Measurements on IrTe2 (P-3m1) find a plasma energy of 4.84 eV (single crystal, in the basal plane, 300 K, reflectance). r2SCAN+D4, from the Fermi surface predicts that 1T-iridium ditelluride has a direction-averaged plasma frequency of 4.99 eV. r2SCAN, from the Fermi surface predicts that Pt3Cu2In3 (space group Cmcm, #63) has a direction-averaged plasma frequency of 5.64 eV. r2SCAN, from the Fermi surface predicts that Ti2Ni2In (space group P4/mbm, #127) has a direction-averaged plasma frequency of 3.46 eV. r2SCAN, from the Fermi surface gives AlSi2 (space group I41/amd, #141) a direction-averaged plasma frequency of 4.56 eV. r2SCAN, from the Fermi surface gives Pd4SnAs (space group Pnma, #62) a direction-averaged plasma frequency of 3.64 eV. r2SCAN, from the Fermi surface gives Sc3SeS3 (space group I4132, #214) a direction-averaged plasma frequency of 2.53 eV. r2SCAN+rVV10, from the Fermi surface gives YGe2Si (space group Cmcm, #63) a direction-averaged plasma frequency of 5.23 eV. r2SCAN, from the Fermi surface predicts that Hf2CN (space group P4/mmm) has a direction-averaged plasma frequency of 6.55 eV. r2SCAN, from the Fermi surface gives PbTaS3 (space group Pnma, #62) a direction-averaged plasma frequency of 2.15 eV. As measured, NiSi2 (Fm-3m) has a plasma energy of 4.6 eV. r2SCAN, from the Fermi surface gives CaF2-type nickel disilicide a direction-averaged plasma frequency of 5.46 eV. r2SCAN, from the Fermi surface gives La5Ir3 (space group I-4, #82) a direction-averaged plasma frequency of 0.92 eV. r2SCAN, from the Fermi surface predicts that Ba2MgTaO6 (space group Fm-3m, #225) has a direction-averaged plasma frequency of 1.82 eV. r2SCAN, from the Fermi surface predicts that Hf2TlC MAX phase has a direction-averaged plasma frequency of 4.19 eV. r2SCAN, from the Fermi surface predicts that AgCdZn2 (space group Cmcm) has a direction-averaged plasma frequency of 8.34 eV. r2SCAN+rVV10, from the Fermi surface predicts that BiScTe (space group P4/nmm, #129) has a direction-averaged plasma frequency of 4.82 eV. r2SCAN, from the Fermi surface predicts that MgAu3 (space group Pm-3m, #221) has a direction-averaged plasma frequency of 8.51 eV. PBEsol, from the Fermi surface predicts that Ge4S5 (space group P-3m1, #164) has a direction-averaged plasma frequency of 2.99 eV. r2SCAN+rVV10, from the Fermi surface predicts that NaGeS2 (space group R-3m, #166) has a direction-averaged plasma frequency of 3.46 eV. r2SCAN, from the Fermi surface gives CoGe2 (cobalt digermanide) (space group Fm-3m, #225) a direction-averaged plasma frequency of 5.73 eV. r2SCAN, from the Fermi surface gives HfNbC2 (space group R-3m) a direction-averaged plasma frequency of 5.84 eV. r2SCAN, from the Fermi surface gives PtC (space group Fm-3m) a direction-averaged plasma frequency of 8.41 eV. r2SCAN, from the Fermi surface gives Sr2BiCdO6 (space group P21/c) a direction-averaged plasma frequency of 1.30 eV. r2SCAN+rVV10, from the Fermi surface predicts that InTe3 (space group Im-3m, #229) has a direction-averaged plasma frequency of 7.36 eV. r2SCAN, from the Fermi surface predicts that Cu3Zn (space group Pm-3m, #221) has a direction-averaged plasma frequency of 9.14 eV. r2SCAN, from the Fermi surface gives Zn2PbN (space group P63/mmc, #194) a direction-averaged plasma frequency of 5.68 eV. r2SCAN, from the Fermi surface predicts that HgTiS2 (space group P63/mmc) has a direction-averaged plasma frequency of 1.87 eV. r2SCAN+rVV10, from the Fermi surface predicts that ThSn2N (space group Cmcm, #63) has a direction-averaged plasma frequency of 4.69 eV. r2SCAN, from the Fermi surface predicts that Tm2NiSn6 (space group Cmmm, #65) has a direction-averaged plasma frequency of 4.60 eV. r2SCAN, from the Fermi surface gives ZrZn (space group Pm-3m) a direction-averaged plasma frequency of 1.90 eV. r2SCAN, from the Fermi surface gives CsNiCuP2 (space group P4/nmm, #129) a direction-averaged plasma frequency of 4.35 eV. r2SCAN, from the Fermi surface predicts that InSnF6 (space group R-3, #148) has a direction-averaged plasma frequency of 2.67 eV. r2SCAN, from the Fermi surface gives rock-salt mercuric selenide a direction-averaged plasma frequency of 5.20 eV.